Computed values

BiInSb2Te6 (Cm)
functional: r2SCAN+D3(BJ)
theoretical VBM–CBM gap: 0.38 eV

Ti$_{5}$Ru$_{3}$ (P4/mmm, #123)
functional: hybrid DFT (HSE06)
theoretical VBM–CBM gap: 0.00 eV

CsK2RbAu2P2 (Pm), biaxial ε∥ = +2%, (001) plane
functional: DD-RSH-CAM
theoretical VBM–CBM gap: 1.95 eV

CaPt2Zn3 (P6/mmm)
functional: DFT (LDA)
theoretical VBM–CBM gap: 0.00 eV

Ga4PAs3 (Pmm2)
functional: hybrid DFT (HSE06)
theoretical VBM–CBM gap: 1.64 eV
measured: Ga4PAs3 (alloy, F-43m): band gap = 1.72 eV (film, photoluminescence)

wurtzite CdTe (P63mc), -0.75% biaxial strain in the (11-20) plane
functional: MS1
theoretical VBM–CBM gap: 0.97 eV
measured: CdTe (P63mc): band gap = 1.47 eV (film, UV-Vis absorption)

barium zinc oxide (Cmcm, #63), biaxially strained by +1% in the (010) plane
functional: hybrid DFT (HSE06)
theoretical VBM–CBM gap: 3.83 eV

BeZn$_{2}$Te$_{3}$ (Cc, #9)
functional: DFT (r2SCAN)
theoretical VBM–CBM gap: 2.40 eV

IrRh$_{4}$Al$_{5}$ (P4/m, #83)
functional: hybrid DFT (HSE06)
theoretical VBM–CBM gap: 0.00 eV

Cu2ScGaS4 (I-4)
functional: hybrid DFT (HSE06)
theoretical VBM–CBM gap: 2.57 eV

RuAsP (Pmn21), +3% biaxial strain in the (001) plane
functional: TPSS
theoretical VBM–CBM gap: 0.34 eV
measured: unstrained RuAsP (phase not stated): optical gap = 0.8 eV (298 K, approximate, sintered powder, diffuse reflectance)

Sc2HfIn3 (P4/mmm)
functional: hybrid DFT (HSE06)
theoretical VBM–CBM gap: 0.00 eV